| crystal | space group | case | observed | theory | remark | calculated E_g [eV] |
|---|---|---|---|---|---|---|
| silver dithionate | P2_1/m | - | - | PBEsol+U+D3 | - | 1.3 |
| gallium nitride | - | - | band gap 3.44 eV (wurtzite, 300 K) | GW (G₀W₀@PBE) | - | 2.9 |
| hexagonal cesium magnesium chloride | P6_3/mmc | under biaxial strain of +0.5% in the (0001) plane | unstrained CsMgCl3 (P63/mmc): band gap 8.5 eV | PBE | - | 5.1 |
| YAl2Si2 (yttrium aluminum silicide) | P-3m1 | - | band gap 0 eV (CaAl2Si2 type, a metal, no gap) | vdW-DF-C09 | - | 0.0 |
| ordered AlP0.4As0.6 | Cm | - | - | PBE0@PBE | - | 2.7 |
| HfGeTe4 | Cmc2_1 | under biaxial strain of +0.75% in the (010) plane | unstrained HfGeTe4 (Cmc21): optical gap 0.6 eV (assuming an indirect gap, at room temperature, from a Tauc plot of absorption) | HSE06@PBE | - | 0.6 |
| ordered Sn0.75Si1.25GeC | P3m1 | at 7.5 GPa | - | r²SCAN | - | 0.0 |
| WTaS4 (tungsten tantalum sulfide) | P-3m1 | - | - | PBE+D3(BJ) | - | 0.0 |
| ordered MoTe1.5S0.5 | - | 2D form, under an in-plane biaxial strain of +4.8% | - | WC | - | 0.4 |
| ordered Hf0.25Ti0.75O2 | Pmmm | - | - | PBEsol | - | 1.8 |
| ordered In0.5Al0.5BN2 | P3m1 | - | - | PBEsol | - | 0.9 |
| Sr2HfSnO6 (strontium hafnium tin oxide) | I4/m | - | - | HSE06@PBE | - | 6.3 |
| NbSe2Br2 | C2/m | - | - | HSE06@PBE | - | 1.2 |
| Li5F3Cl2 | R-3m | - | - | LDA (VWN) | - | 4.4 |
| copper sulfate | F-43m | at 1.5 GPa | - | r²SCAN | - | 0.0 |
| HfMoO5 (hafnium molybdenum oxide) | Pm | - | - | HSE06@PBE | - | 2.1 |
| m-Ni4B3 | - | - | - | WC | - | 0.0 |
| HfWO5 (hafnium tungsten oxide) | C2 | (100)-plane biaxial strain: +3.6%, cell clamped out of plane | - | SCAN | - | 2.4 |
| MgGeN2 | R3m | - | MgGeN2 (Pna21): band gap 4.28 eV (film, optical transmittance) | r²SCAN | - | 0.6 |
| ScCoO3 (scandium cobalt oxide) | P6_3/mmc | at 3 GPa | - | r²SCAN | - | 0.0 |
| spinel zinc indate | Fd-3m | +1% axial strain in the [110] direction | - | PBEsol | - | 1.2 |
| ordered In0.5Ga0.5AlO3 | Cm | under biaxial strain of +1% in the (001) plane | - | GLLB-SC | - | 5.1 |
| zinc-blende HfC | F-43m | - | - | PBE | - | 0.3 |
| CaPbTi2O6 (calcium lead titanium oxide) | P4/mmm | - | - | HSE03 | - | 2.5 |
| ordered In0.5Ga0.5S | P-6m2 | - | - | PBE+D3(BJ) | - | 1.0 |
| 4H-SiC | P63mc | +2% biaxial strain in the (0001) plane | unstrained SiC (4H, P63mc): band gap 3.3 eV (indirect) | HSE06@PBE | - | 3.1 |
| Cd5ZnS3Se3 | P3m1 | - | - | r²SCAN | - | 1.1 |
| SnWS5 (tin tungsten sulfide) | C2 | sheared by +1.5% between the [010] and [100] axes | - | HSE06@PBE | doubtful: the cells may differ in a second way, such as a distortion that only some of them made, so their differences needn't come from the stated change | 1.1 |
| CoPt2Si6 (cobalt platinum silicide) | P-3m1 | - | - | PBEsol | - | 0.0 |
| alpha-platinum dioxide | P-3m1 | under biaxial strain of +3.6% in the (0001) plane | PtO2 (P-3m1): band gap 1.3 eV (film, optical) | PBE0@PBE | - | 3.1 |
| CaAgAs (calcium silver arsenide) | P6_3/mmc | - | - | LAK | - | 0.3 |
| cubic SrTiO3 | Pm-3m | - | band gap 3.22 eV (ellipsometry) | GW (G₀W₀@PBE) | - | 3.4 |